compound; space group; method; result; lab value
K2ZrH6; P-62m; MS2; cell volume per atom 12.8 A^3/atom; -
Cd4S3Se; No. 139; r2SCAN; frequency of the lowest Γ-point optical mode (negative values denote imaginary frequencies) 52.17 1/cm; -
rhombohedral barium metatitanate; -; r2SCAN+rVV10; cell volume per atom 12.8 A^3/atom; volume = 12.84 Å³/atom (diffraction)
Fr2NaGaCl3F3; No. 42; PET-MAD-S 1.6 (machine-learned potential); cell volume per atom 24.4 A^3/atom; -